crystal  space group  system  functional  result  measured
PbHfS₃  Cmcm, #63  -  G0W0 with spin-orbit coupling  calculated VBM–CBM gap 2.05 eV  -
K₃OI  Pm3̄m, #221  -  r2SCAN meta-GGA  heat of formation -1.42 eV atom⁻¹  -
GeB₂As₄O₁₁  C2, #5  -  HSE06, of the electrons alone, at long wavelengths  birefringence magnitude 0.128; refractive index 1.673  -
BaLa₂TiO₆  Pc, #7  -  HSE06 hybrid DFT  calculated VBM–CBM gap 4.79 eV  -
Ru2GeSi  P21  -  r2SCAN meta-GGA  magnetic moment per atom 0.00 μ_B/atom  -
MgFeCo₂  Fm3̄m, #225  -  r2SCAN meta-GGA  heat of formation 0.09 eV atom⁻¹  -
Pb3MoO6  P-1  -  r2SCAN meta-GGA  heat of formation -1.68 eV atom⁻¹  -
zinc-blende AlP  F-43m  -  r2SCAN+rVV10  volume 20.5 A^3/atom  -
PdAu2Si2Se6  Pbam  -  r2SCAN+rVV10  heat of formation -0.34 eV atom⁻¹  -
WMoS₄  P6̄m2, #187  -  r2SCAN+rVV10  volume 19.7 A^3/atom  -
spinel Mg₂GeO₄  -  temperature: 300  Boltzmann equation in the hybrid HSE06  average lattice thermal conductivity at 300 K from the Boltzmann transport equation (HSE06) 31.35 W/(m K); LTC in the most thermally resistive direction at 300 K from the phonon Boltzmann equation at the HSE06 level 31.35 W/(m K); κ_L anisotropy (max/min) at 300 K from the HSE06 phonon BTE 1.00; average phonon linewidth-to-frequency ratio at 300 K from the Boltzmann transport equation with HSE06 0.87 %; wave-like tunneling fraction of κ_L at 300 K from the Boltzmann transport equation with HSE06 2.07 %  -
ZrNb3In2C2  P3m1  (10-10) surface  r2SCAN meta-GGA  surface formation energy 1.82 J/m²  -
LaGaSb₂  C222₁, #20  -  HSE06+D3  volume 26.0 A^3/atom  -
Ca₂AsS  R3̄m, #166  -  r2SCAN meta-GGA  volume 24.8 A^3/atom  -
La₃Al₄O₇  I4/mmm, #139  -  r2SCAN meta-GGA  spectral bandwidth of optical hyperbolicity 0.26 eV; chroma in the L*a*b* color space 14; CIE L* 60; a* value 2; b* 14; minimum plasma frequency over polarization directions 0.74 eV  -
Ge3SiS8  C2  -  DD-RSH-CAM with spin-orbit coupling  calculated excess of the smallest direct bandgap over the fundamental bandgap at the DD-RSH-CAM level 0.00 eV  -
Sr₂Pr₃Nb₃O₁₄  C2, #5  -  r2SCAN with the gap of HSE06, with independent particles  film extinction coefficient at 193 nm 1.13; optical constant n of the film at a wavelength of 193 nm 2.18  -
Mg₄FeRh₅  P4/mmm, #123  -  r2SCAN meta-GGA  B_0 141 GPa  -
KBa₃O₂  Cmcm, #63  -  r2SCAN meta-GGA  mass density 2.91 g/cc; cohesive energy E_c 3.90 eV atom⁻¹; electronic density of states at the Fermi level N(E_F) 0.457 per eV per atom  -
LuY₂Ga₃O₉  P6₃cm, #185  (112̄0) surface plane  r2SCAN meta-GGA  ionization potential (IP) 6.13 eV  -
Zn₃Te₂S  Cmc2₁, #36  -  r2SCANh  heat of formation -0.72 eV atom⁻¹  -
Sc4SbSeBr4  P2/c  -  r2SCAN meta-GGA  reflectivity difference ΔR between polarisations at λ = 555 nm 5 points  -
fergusonite YNbO4  C2/c  -  HSE06 hybrid DFT  calculated VBM–CBM gap 5.28 eV  band gap 4.55 eV (monoclinic fergusonite, powder, UV-vis diffuse reflectance)
beta-Mg₃As₂  P3̄m1, #164  temperature: 300  Boltzmann equation in PET-MAD, on a structure that the potential relaxed and DFT didn't  average κ_L at 300 K (MLIP, BTE) 2.40 W/(m K); lattice thermal conductivity along the most conductive direction at 300 K from the Boltzmann transport equation with a machine-learned potential 2.46 W/(m K); lattice thermal conductivity along the least conductive direction at 300 K (BTE, machine-learned potential) 2.38 W/(m K); κ_L anisotropy (max/min) at 300 K from the phonon BTE with an ML potential 1.03; MLIP-BTE average κ_lat at 300 K with no isotope scattering 2.43 W/(m K); average fractional linewidth Γ/ω at T = 300 K from the phonon BTE with an ML potential 3.69 %  -